Simulation summary

tantalum oxide (Ta2O5) in #12; DFT (PBEsol) (remark: doubtful: two programs disagree under PBEsol); volume: 17.9 Å³/atom; vs measured: Ta2O5 (Pmmm): volume 12.73 Å³/atom (diffraction)
Ti2Ag intermetallic in #139, (101) face, 11.3 Å thick; DFT (r2SCAN); work function: 3.38 eV
Mg12PdIn3 in P4/mmm, neutral B interstitial, 32-atom cell; vdW-DF-C09; density of states within about 0.4 eV of the Fermi level: 0.406 states/eV per atom
lithium niobate-type ZnGeO3, P-on-O substitution, 1 in every 24 substituted; hybrid DFT (HSE06); lattice constant a: 5.084 Å; lattice constant c: 13.27 Å; mean distance from the doped site to its 3 nearest neighbours: 2.197 Å; change in volume per atom: 4.446 %